NaAuSb2I8 in C2/m was studied in DFT-r2SCAN, where its volume equals 41 Å³ per atom.
Within G0W0 from r²SCAN, Na2Th2P3F in R3m is found to have a least direct gap by G0W0 from r2SCAN of 1.81 eV and an excess of the least direct gap over the band gap by G0W0 from r2SCAN of 0.07 eV.
Within DFT-PBEsol, Na2Sm3Hg2Tl2 in I4/mmm is found to have a mean linear thermal expansion at 300 K in the full quasi-harmonic approximation by PBEsol of 27.8 10⁻⁶/K, a share of the other modes' expansion at 300 K that stiffening modes cancel, by PBEsol of 4 % and an adiabatic warming under pressure at 300 K by PBEsol of 13.1 K/GPa.
Within DFT-r2SCAN, La2CeO4Se in P4/mmm is found to have a density of 6.55 g/cm³, an energy above competing phases of 14 meV/atom and a cohesive energy of 6.72 eV/atom.
Within DFT-r2SCAN, Nb4BAs3 in R3m is found to have a net magnetic moment of 0.0 μB per atom.
CoCuBe2 in P4/mmm was studied in DFT-PBEsol, where its logarithmic mean energy of the phonons that couple equals 29.6 meV and its product of λ and the phonons' mean square energy equals 315 meV².
Within DFT-r2SCAN, Lu3YSn2C2 in P3m1 is found to have a formation energy of -0.7 eV per atom.
Within r²SCAN+rVV10, PbAl2I8 in P2/c is found to have a density of 4.54 g/cm³, an energy above competing phases of -13 meV/atom and a cohesive energy of 2.77 eV/atom.
IrSb2 in P21/c was studied in Boltzmann equation in r²SCAN, where its share of the lattice thermal conductivity that is tunnelling between modes at 300 K by the Boltzmann equation in r2SCAN equals 0.0 % and its mean lattice thermal conductivity at 300 K by the Boltzmann equation in r2SCAN equals 18.29 W/(m K).
Within r²SCAN+rVV10, averaged at 300 K, Ba3Pb5S8 in R3m is found to have a mean hole mass of 0.27 mₑ.
Within r²SCAN, with polar phonons by Feynman's polaron, Na2PbO3 (sodium metaplumbate) in C2/m is found to have a mass of the electrons' large polaron of 0.433 mₑ.
LuBe2Si2 in I4/mmm was studied in DFT-r2SCAN, where its volume equals 14 Å³ per atom.
CsGaAs in P-6m2 was studied in DFT-r2SCAN, where its least plasma energy over polarisations equals 1.34 eV, its share of sunlight that a flat surface absorbs equals 63 %, its plasmonic quality −ε1/ε2 at 555 nm equals 0.00, its reflectance at 555 nm equals 16 %, its transmittance of daylight through a film 10 nm thick equals 65 % and its contrast of the reflectance between polarisations at 555 nm equals 1 points.
Within DFT-HSE06, post-perovskite calcium titanium trioxide in Cmcm is found to have a computed band gap of 3.6 eV. In the lab, CaTiO3 (Pnma) shows a band gap of 3.24 eV (powder, diffuse reflectance).
Within r²SCAN+rVV10, NaZnP in P213 is found to have a volume of 20 Å³ per atom.
Within r²SCAN+rVV10, K3AgCl4 in R3m is found to have a volume of 29 Å³ per atom.